DFT results

r2SCAN predicts that Sn4Au5Sb (R-3m, no. 166) has a resistivity times mean free path along worst axis of 10.2 ×10⁻¹⁶ Ω m².
r2SCAN shifted to the HSE06 gap predicts that MgZr(PO4)2·4H2O (P-1, no. 2) has a refractive index at 589 nm (at 43° from c) of 1.60, a refractive index at 589 nm (at 13° from b) of 1.62 and a refractive index at 589 nm (at 41° from a) of 1.63.
r2SCAN gives AlAu4Cu2Y (R-3m, no. 166) an interband ε2 (3 eV) of 9.9 and an interband ε2 (5 eV) of 5.2.
r2SCAN+rVV10 gives C2H9NO6P2 (P-1) a mean Bader basin volume (C) of 9.5 Å³, a mean Bader basin volume (H) of 3.4 Å³, a mean Bader basin volume (P) of 3.4 Å³, a mean Bader basin volume (O) of 17.2 Å³ and a mean Bader basin volume (N) of 11.4 Å³.
r2SCAN predicts that Heusler SnNi2Yb has a volume of 16 Å³ per atom. Measurements on SnNi2Yb (Fm-3m) find a volume of 16.04 Å³/atom (diffraction).
r2SCAN predicts that Ni3S2 (R32) has a plasma frequency of 3.19 eV, a rms Fermi velocity of 3.54 ×10⁵ m/s, a resistivity times mean free path of 18.2 ×10⁻¹⁶ Ω m², a lowest plasma frequency of 3.16 eV, a highest plasma frequency of 3.24 eV and a resistivity times mean free path along best axis of 17.7 ×10⁻¹⁶ Ω m².
r2SCAN+rVV10 gives HfPdSe2 (P21/c, no. 14) an electron mass (along c) of 0.59 m_e, an electron mass (along b) of 1.1 m_e and an electron mass (normal to the bc plane) of 25 m_e.
r2SCAN predicts that SnBiP2 (R-3m) has an interband ε2 (0.5 eV) of 1.2, an interband ε2 (0.75 eV) of 35, an interband ε2 (1 eV) of 84, an interband ε2 (1.25 eV) of 44, an interband ε2 (1.5 eV) of 68 and an interband ε2 (2 eV) of 48.